Cd3HgS3Se (R3m, #160); PET-OMat-S (machine-learned potential); formation energy: -0.51 eV per atom
GaAl2PSb2 (P3m1, #156), +3.6% biaxial strain in the (0001) plane; HSE; computed Eg: 0.23 eV
AuO2F6 (P-1, #2); r²SCAN+D3(BJ); cell parameter a: 4.982 angstrom; cell parameter along the b axis: 5.022 angstrom; lattice parameter c: 5.103 angstrom; ρ: 4.843 g cm⁻³; nearest-neighbor distance averaged over all atoms: 1.736 angstrom; minimum first-shell distance around O: 1.135 angstrom; vs observed: a = 4.933, b = 4.973, c = 5.006 Å (diffraction, on the paper's own axes)
RbPN2 (I4/mcm, #140); r²SCAN; one-third of the trace of the high-frequency dielectric tensor: 3.084; direction-averaged n(0): 1.756
SrCaLa4In2N2 (I4/mmm); v2-sregTM; electronic density of states near the Fermi level (within about 0.4 eV): 0.553 states/eV per atom
Ca4HfGe3O12 (P-1, #2); GGA-PBEsol; min. optical phonon freq. at Γ (imag. as negative): 116.9 cm^-1; one-third of the trace of the high-frequency dielectric tensor: 4.449; direction-averaged n(0): 2.109
BaLaAgS3 (Cmcm, #63), +3% uniaxial strain along [001]; HSE (remark: without LO-TO splitting); highest phonon wavenumber at q = 0 (without LO–TO splitting): 265 cm^-1
VSn2S3Se3 (R3, #146), -1.2% biaxial strain in the (0001) plane; optB86b-vdW; computed Eg: 0.00 eV
MgGaAlSe2Te2 (C2, #5); LDA; V/N: 27.3 A^3/atom
YAgCuIn (Imm2, #44); HSE12s; V/N: 20.0 A^3/atom
Pb4Cd2Se3Te3 (Cm, #8); GGA-PBEsol; hole effective mass (harmonic mean over directions): 0.197 m₀; Voigt–Reuss–Hill shear modulus: 20.81 GPa; Young's modulus (Voigt–Reuss–Hill average): 55.03 GPa; polycrystalline Poisson's ratio ν (Hill average): 0.322; longitudinal wave velocity of the polycrystalline aggregate: 3.133 km s⁻¹
SrGe4O9 (C2, #5); HISS (remark: doubtful); hole effective mass (harmonic mean over directions): 1.634 m₀
OsPt5 (Cmmm); r²SCAN (remark: without LO-TO splitting); highest phonon wavenumber at q = 0 (without LO–TO splitting): 188 cm^-1
3R-MoSe2, +1% uniaxial strain along [1-100]; LDA; V/N: 19.7 A^3/atom
La2YFe3Si6 (C2/m, #12); r²SCAN; formation energy: -0.51 eV per atom
CuAl5 (C2/m, #12); MACE-MPA-0 (machine-learned potential); highest Gamma-point phonon wavenumber of the calculated cell: 292.2 cm^-1
Li2Ba2PAs (P-6m2, #187); LDA; ΘD (elastic): 303.3 K
antiperovskite Sr3NSb (Pm-3m), -3% biaxial strain in the (001) plane; HSE12s; computed smallest direct gap: 0.698 eV; vs observed: Sr3NSb (Pm-3m): optical gap 1.15 eV (at an unstated temperature, by diffuse reflectance, on a powder)
Mg2ZnO3 (P-6m2, #187); r²SCAN; cell parameter a: 3.475 angstrom; lattice parameter c: 12.71 angstrom; ρ: 4.046 g cm⁻³; nearest-neighbor distance averaged over all atoms: 2.007 angstrom; minimum first-shell distance around Mg: 2.007 angstrom; maximum first-shell bond length around magnesium: 2.130 angstrom
ordered W0.5Mo0.5 (Cmmm, #65), on the lattice of TaMo; PBEsol+DMFT; largest long-lived d-shell local moment in the paramagnetic state: 0.000 μB; highest instantaneous on-site magnetic moment of the d electrons: 1.739 μB; ratio of the quasiparticle effective mass to the band mass: 1.058
T′-La2CuO4, +1% biaxial strain in the (110) plane; HISS; min. optical phonon freq. at Γ (imag. as negative): 121.8 cm^-1
YScN2 (P3m1, #156); PET-OMat-S (machine-learned potential) (remark: without LO-TO splitting); highest phonon wavenumber at q = 0 (without LO–TO splitting): 590 cm^-1
MoAl4 (I4/m, #87); optB88-vdW; computed Eg: 0.00 eV
CsVOBr3Cl (P1, #1); TM; computed Eg: 1.00 eV